{"formula": "SbCl5", "sg": "P63/mmc", "xc": "TASK", "CBM effective mass [mₑ]": 0.71}
{"formula": "GaAlS2", "sg": "I4/mcm", "xc": "r2SCAN", "enthalpy of formation [eV per atom]": -0.83}
{"formula": "lutetium oxide (Lu3O)", "sg": "P63/mcm", "case": "(10-10) in-plane biaxial strain of +0.8%", "xc": "r2SCAN", "c lattice constant [angstrom]": 5.596, "mass per unit volume [g/cm³]": 10.35, "mean nearest-neighbor separation [angstrom]": 2.366, "minimum distance from Lu to its nearest neighbors [angstrom]": 2.360, "distance from Lu to its farthest first-shell neighbor [angstrom]": 2.386, "out-of-plane strain normal to (10-10) [%]": -0.571}
{"formula": "La2NOCl", "sg": "P3m1", "case": "in the unit cell of Ac2NOCl", "xc": "PBEsol+SOC", "calculated Eg^dir [eV]": 2.318}
{"formula": "Al2TeS4", "sg": "C2/m", "case": "+3% [010]/[100] shear strain", "xc": "HSE06+D3", "CBM effective mass [mₑ]": 0.42}
{"formula": "Ti-V-Al compound Ti6VAl5", "sg": "P2/m", "xc": "r2SCAN", "V/N [Å³/atom]": 15.9}
{"formula": "gold chloride (AuCl3)", "sg": "P21/c", "case": "at 2 GPa", "xc": "rev-vdW-DF2", "calculated Eg^dir [eV]": 1.109}
{"formula": "Ti-Ni-Al compound TiNi4Al5", "sg": "P4/mmm", "case": "(001) in-plane biaxial strain of -1%", "xc": "r2SCAN", "unit-cell edge length a [angstrom]": 2.830, "c lattice constant [angstrom]": 15.54, "mass per unit volume [g/cm³]": 5.569, "mean nearest-neighbor separation [angstrom]": 2.504, "minimum distance from Al to its nearest neighbors [angstrom]": 2.467, "distance from Al to its farthest first-shell neighbor [angstrom]": 2.472}
{"formula": "Mg-Pd-Al-Ga compound Mg6Pd2AlGa", "sg": "Pmm2", "xc": "r2SCAN", "unit-cell edge length a [angstrom]": 4.507, "lattice constant b [angstrom]": 7.916, "c lattice constant [angstrom]": 5.334, "mass per unit volume [g/cm³]": 3.974, "mean nearest-neighbor separation [angstrom]": 2.601, "minimum distance from Ga to its nearest neighbors [angstrom]": 2.499}
{"formula": "iron silicide (FeSi2)", "sg": "Cmce", "case": "at 4 GPa", "xc": "HSE06", "calculated Eg^dir [eV]": 1.815, "harmonic average of the effective mass of holes over crystal directions [mₑ]": 0.268, "observed": "FeSi2 (Cmce) at ambient pressure: hole mass 0.9 m_e (multi-band fit to Udono's measured conductivity); FeSi2 (β, Cmce) at ambient pressure: smallest direct gap 0.87 eV (77 K, optical measurements)"}
{"formula": "Ni-Cu compound Ni2Cu", "sg": "P-3m1", "xc": "revTPSS", "DOS within ~0.2 eV of EF [states/eV per atom]": 1.221, "average vF [10⁵ m/s]": 2.725, "spin polarisation near the Fermi level [%]": -68.48, "max. atomic spin moment ms [Bohr magnetons]": 0.487}
{"formula": "scandium gold oxide (ScAu3O6)", "sg": "P-1", "xc": "LDA", "remark": "doubtful", "CBM effective mass [mₑ]": 1.76}
{"formula": "C4H10Cl2N10Zn", "sg": "C2/c", "case": "+3.6% biaxial strain in the (001) plane, other dimensions held", "xc": "r2SCAN+D3(BJ)", "strain energy [meV per atom]": 2.218, "avg. in-plane stress (+ = tension) [GPa]": 0.812}
{"formula": "Rh-Co-Pt-Al compound RhCo2Pt2Al5", "sg": "P4/mmm", "xc": "PBEsol", "elastic constant C33 [GPa]": 249.4, "elastic constant C44 [GPa]": 105.8, "max. atomic spin moment ms [Bohr magnetons]": 0.375, "VRH Poisson's ratio": 0.349, "polycrystalline P-wave velocity [km/s]": 5.463, "aggregate shear-wave velocity VS [km/s]": 2.629}
{"formula": "hafnium zirconium tin arsenide (HfZr3Sn2As2)", "sg": "P3m1", "xc": "PBEsol", "wavenumber of the lowest-lying optical phonon at the Brillouin zone centre (negative if imaginary) [cm⁻¹]": 73.14}
{"formula": "Mo-Cu compound Mo3Cu", "sg": "Pm-3n", "xc": "HSE06", "remark": "doubtful: it includes the strain energy of another functional's geometry", "enthalpy of formation [eV per atom]": 0.26}
{"formula": "Hf-Ag-In compound Hf5AgIn4", "sg": "P4/mmm", "xc": "LDA", "DOS within ~0.2 eV of EF [states/eV per atom]": 0.629}
{"formula": "iron gallium carbide (Fe3GaC2)", "sg": "P63/mmc", "xc": "PET-OMat-S (machine-learned potential)", "remark": "without LO-TO splitting", "highest phonon wavenumber at q = 0 (without LO–TO splitting) [cm⁻¹]": 622}
{"formula": "B2 ZrRh", "xc": "PBEsol", "mass per unit volume [g/cm³]": 9.351, "mean nearest-neighbor separation [angstrom]": 2.819, "unit-cell edge length a [angstrom]": 3.255, "mean Zr-site bond distance (CN = 8) [angstrom]": 2.819, "observed": "a = 3.295 Å (diffraction)"}
{"formula": "Ag-Cu-Pt compound Ag3Cu3Pt", "sg": "Cmcm", "xc": "PBEsol", "DOS within ~0.4 eV of EF [states/eV per atom]": 0.297}
{"formula": "Fe-Mn compound Fe7Mn3", "sg": "P3m1", "case": "+6.75% [0001]/[11-20] shear strain", "xc": "r2SCAN", "DOS within ~0.2 eV of EF [states/eV per atom]": 1.223, "strain energy [meV per atom]": 23.38, "τ [GPa]": 10.53}
{"formula": "FeCo5Li2", "sg": "I4/mmm", "xc": "PBEsol", "unit-cell edge length a [angstrom]": 3.979, "c lattice constant [angstrom]": 10.90, "mass per unit volume [g/cm³]": 7.017, "mean nearest-neighbor separation [angstrom]": 2.400, "minimum distance from Fe to its nearest neighbors [angstrom]": 2.392, "distance from Fe to its farthest first-shell neighbor [angstrom]": 2.392}
{"formula": "rubidium iron fluoride (Rb2FeF5)", "sg": "P4/mmm", "case": "-3% strain applied along the [001] axis", "xc": "LDA+U", "max. atomic spin moment ms [Bohr magnetons]": 4.276, "observed": "unstrained Rb2FeF5 (Pnma): ordered moment 3.5 μB (for Fe, 0 K, neutron diffraction)"}
{"formula": "magnesium gold indium sulfide (Mg2AuInS4)", "sg": "I-42m", "xc": "r2SCAN", "CBM effective mass [mₑ]": 0.20}